{"compound": "half-Heusler LaPdBi", "method": "MS-B86bl", "calculated band gap E_g [eV]": 0.38, "experiment": "band gap = 0.05 eV (polycrystal, Arrhenius slope of high-temperature resistivity)"}
{"compound": "Ruddlesden-Popper Sr2TiO4", "space_group": "I4/mmm", "system": "+3.6% shear strain between [110] and [001]", "method": "hybrid DFT (HSE06)", "calculated band gap E_g [eV]": 3.50, "experiment": "unstrained Sr2TiO4 (I4/mmm): band gap = 3.52 eV (powder, 295 K, diffuse reflectance)"}